Computed values

crystal & symmetry & system & method & remark & result & experiment \\
\hline
Ag$_2$GeS$_3$ & Cc, monoclinic & (001) biaxial strain, ε = +1.5% & DFT (PBEsol) & - & volume 21.9 Å^3/atom & unstrained Ag2GeS3 (Cmc21): volume = 22.06 Å³/atom (diffraction) \\
BeGa2SiN4 & I-42m & - & DFT (LDA) & - & hole conductivity effective mass (directional harmonic mean) 0.553 m0 & - \\
Zr2CrMnCo2 & Cmcm & +3% biaxial strain in the (100) plane, other dimensions held & hybrid DFT (HSE06) & doubtful: it relaxed to a cell whose proportions differ from the given one's by over 8% & calculated energy gap 0.00 eV & - \\
Pt$_8$Li & I4/mmm, tetragonal & - & DFT (PBEsol) & - & ΔH$_f$ -0.17 eV/atom & - \\
Nb$_2$AlC MAX phase & - & [1$\bar{1}$00]–[11$\bar{2}$0] shear strain: +1.2% & optPBE-vdW & - & average DOS within approximately ±0.2 eV of the Fermi level 0.412 states/eV per atom; strain energy per atom 0.706 meV atom⁻¹; τ$_{shear}$ 1.275 GPa & - \\
strontium indate & I4/mmm, tetragonal & - & HSE06+D3(BJ) & - & calculated energy gap 2.23 eV & SrIn2O4 (orthorhombic, Pnma): band gap = 3.67 eV (powder, diffuse reflectance) \\
ruthenium & Pm$\bar{3}$n, cubic & - & PET-OMat-S (machine-learned potential) & doubtful: the cell is unstable against strain in DFT & elastic modulus C$_{11}$ 451.8 GPa; elastic modulus C$_{12}$ 192.9 GPa; elastic modulus C$_{44}$ -186.6 GPa & - \\
Mn$_2$Ga$_2$Se$_5$ & P$\bar{3}$m1, trigonal & - & DFT (LDA) & not the ground state & Poisson's ratio from the Hill-averaged bulk and shear moduli 0.291 & - \\
Ni$_8$Zn$_5$HgGe$_2$ & Cmmm, orthorhombic & (001) biaxial strain, ε = +0.8% & SevenNet-0 (machine-learned potential) & - & volume 12.7 Å^3/atom & - \\
Y6MoO12 & R-3 & - & DFT (PBEsol) & - & calculated energy gap 2.32 eV & - \\
ordered Sn$_{0.8}$Ge$_{0.2}$Te & I4, tetragonal & (001) biaxial strain, ε = +2% & DFT (r2SCAN) & - & electron effective mass m* 0.18 m0 & - \\
Nb$_3$S$_2$ & I4/mmm, tetragonal & - & optB88-vdW & - & volume 17.7 Å^3/atom & - \\